Simulation summary

β-SiB3 was studied in HSE06, where its calculated least direct gap equals 2.18 eV, its density equals 2.48 g/cm³ and its energy above competing phases equals -38 meV/atom. Experiment gives SiB3 (Imma) a band gap of 2.0 eV (diffuse reflectance) and a density of 2.52 g/cm³ (orthorhombic).

Within r2SCAN+D4, wurtzite HgSe is found to have a formation energy of -0.24 eV per atom. When HgSe (α, F-43m) is measured, the formation enthalpy is -58 kJ/mol (298 K, average of high-temperature measurements, third law vapour pressure).

Within r2SCAN, tetragonal Cu3CsSeS2 (space group P42/mmc) is found to have a formation energy of -0.59 eV per atom.

orthorhombic Zn3Mg7F20 (space group Pmn21) was studied in r2SCAN, where its magnetic moment equals 0.00 μB per atom.